How well do first-principles methods describe hexagonal CsVCl3 (P63/mmc)?

Lattice constant c. Experiment gives 5.989 Å (diffraction) and 6.03 Å (CsNiCl3 type). Calculations give 6.193 Å with r2SCAN.

Lattice constant a. Experiment gives 7.187 Å (diffraction) and 7.228 Å (CsNiCl3 type). Calculations give 7.253 Å with r2SCAN.

Volume. Experiment gives 27.28 Å³/atom (diffraction) and 26.79 Å³/atom (diffraction). Calculations give 28.22 Å³/atom with r2SCAN, 28.85 Å³/atom with HSE06, 28.72 Å³/atom with PBE and 29.78 Å³/atom with PET-OMat-S (machine-learned potential).